Calculated properties

| crystal | space group | case | method | remark | result | experimental value |
|---|---|---|---|---|---|---|
| spinel Ni2GeO4 | - | - | PBEsol+SOC | - | magnetic moment 0.57 Bohr magnetons per atom | - |
| strontium palladium bismuth antimonide Sr4Pd8Bi3Sb | Fmm2 | (010) biaxial strain, ε = -3% | r²SCAN-L | - | computed band gap 0.00 eV | - |
| mercury molybdenum fluoride HgMoF6 | Fm-3m | - | rev-vdW-DF2 | - | median optical excitation energy 5.518 eV; relative energy vs. the R-3 polymorph 54.75 meV atom⁻¹ | - |
| Cl | Fmmm | - | r²SCAN+D3(BJ) | - | mean atomic volume 28.9 Å^3/atom | Cl (Cmce): volume = 27.53 Å³/atom (22 K, diffraction) |
| RaPtCl6 | R-3m | - | DFT-PBEsol | - | strong optical absorption onset E_onset at 10 μm⁻¹ 2.313 eV; R(589 nm) 23.52 %; RI at 589 nm 2.864; extinction coefficient at 589 nm 0.224; RI at 193 nm 1.878; extinction coefficient at 193 nm 0.353 | - |
| Li2HgGeS3Se | Cc | - | revM06 | doubtful: it includes the strain energy of another functional's geometry | energy relative to the ordered Cm structure 8.384 meV atom⁻¹ | - |
| Sc4FeZn | P4/mmm | on the lattice of Ti4FeZn | DFT-HSE06 | - | electronic density of states near the Fermi level (within about 0.2 eV) 0.320 states/eV per atom | - |
| intermetallic Fe3Au5CoNi | Pm | - | EAM (force field) | - | mean atomic volume 14.1 Å^3/atom | - |
| titanium nickel silicide Ti2Ni12Si7 | P-3 | - | MACE-MPA-0 (machine-learned potential) | - | wavenumber of the lowest-lying optical phonon at the Brillouin zone centre (negative if imaginary) -102.6 1/cm | - |
| zirconium sulfide ZrS2 | P63mc | - | SCAN+rVV10 | - | hole eff. mass (directional harmonic avg.) 0.841 m0 | - |
| V4Nb | R-3m | - | DFT-r2SCAN | - | electronic density of states near the Fermi level (within about 0.2 eV) 1.628 states/eV per atom | - |
| Rb2GeBr3Cl2I | Cm | Cm configuration, 60% heteroatomic pairs | PET-MAD-S 1.6 (machine-learned potential) | - | mean atomic volume 32.9 Å^3/atom | - |
| C12H12N2Te2 | P-1 | at 1 GPa | r²SCAN0 | - | computed band gap 2.87 eV | - |
| La2InTe | R-3m | R-3m order | DFT-PBEsol | - | a 4.351 Å; c-axis lattice parameter 24.34 Å; crystallographic density D_x 6.496 g cm⁻³; average distance from each atom to its closest neighbor 3.211 Å | - |
| ordered Sc2MnFeSi1.5Ge0.5 | Pm | - | DFT-r2SCAN | - | electronic density of states near the Fermi level (within about 0.4 eV) 0.643 states/eV per atom; spin polarization ratio near the Fermi energy -17.09 %; maximum spin magnetic moment on a single atom 3.527 μB | - |
| PbI2 | - | sheet, -0.5% biaxial strain in its plane | rSCAN | - | hole eff. mass (directional harmonic avg.) 1.222 m0; strain energy 0.195 meV atom⁻¹; average in-plane stress (tensile positive) -0.100 N/m | - |
| ordered SnReS0.5Te3.5 | P3m1 | - | r²SCAN+rVV10 | - | crystallographic density D_x 7.711 g cm⁻³; average distance from each atom to its closest neighbor 2.785 Å; a 3.791 Å; c-axis lattice parameter 26.56 Å; Sn-site bond distance averaged over the first neighbor shell 2.904 Å | - |
| C12H4F4Cl2Se2 | P-1 | -0.5% [010] uniaxial strain | HSE06+D3 | - | a 6.083 Å; lattice parameter b 7.376 Å; c-axis lattice parameter 8.011 Å; crystallographic density D_x 2.240 g cm⁻³; average distance from each atom to its closest neighbor 1.336 Å; shortest C–X distance (X in the first shell) 1.083 Å | - |
| zirconium vanadium chromium nitride Zr2VCr2N5 | R3m | - | DFT-PBEsol | - | magnetic moment 0.43 Bohr magnetons per atom | - |
| manganese iron boride MnFe3B4 | C2/c | - | DFT-r2SCAN | - | electronic density of states near the Fermi level (within about 0.4 eV) 0.445 states/eV per atom; spin polarization ratio near the Fermi energy -33.99 %; maximum spin magnetic moment on a single atom 2.334 μB; energy relative to the ordered Pmm2 structure 4.781 meV atom⁻¹ | - |
| C2H4O2SSe | Pc | -2% [010] uniaxial strain | DD-PBE0 | - | computed band gap 6.00 eV | - |
| AuSr2AsO6 | C2/m | (010) biaxial strain, ε = -1.5% | DFT-HSE06 | - | computed band gap 3.28 eV | - |
| C5H5NTe3 | P-1 | - | LAK | - | hole eff. mass (directional harmonic avg.) 1.020 m0 | - |
| C5H4N2Se2 | P21/m | - | r²SCAN+D3(BJ)-ATM | - | mean atomic volume 11.9 Å^3/atom | - |